Simulation summary

Na2Li2OSe in R3m | HSE06@PBE | calculated bandgap energy: 2.6 eV
aluminum fluoride in Pm-3m, cubic, -3% (001) biaxial strain, out-of-plane dimension fixed | DFT (PBEsol) | calculated bandgap energy: 7.9 eV [experiment: unstrained AlF3 (R-3c): band gap = 11.0 eV (approximate value)]
MnTe2Zn in P-3m1, trigonal | DFT-LDA (remark: not the ground state) | calculated bandgap energy: 0.0 eV [experiment: MnTe2Zn (alloy, F-43m): optical gap = 2.0 eV (UV-vis-NIR absorption edge)]
Hf2InKO6 in P4/mmm, tetragonal | HSE06 hybrid DFT | calculated bandgap energy: 1.3 eV
thallium calcium bromide in Pm-3m, cubic | DFT (PBEsol) | calculated bandgap energy: 3.2 eV
CdMgO4Zn2 in Pm, monoclinic, -0.8% equibiaxial strain in (001) | HSE06@PBE | calculated bandgap energy: 2.3 eV
ordered Nb0.5Ta0.5Mo in Fm-3m, cubic | r²SCAN+rVV10 | calculated bandgap energy: 0.0 eV
titanium orthosilicate in P2, monoclinic, uniaxial strain ∥ [010]: +0.75% | r2SCAN meta-GGA | calculated bandgap energy: 4.5 eV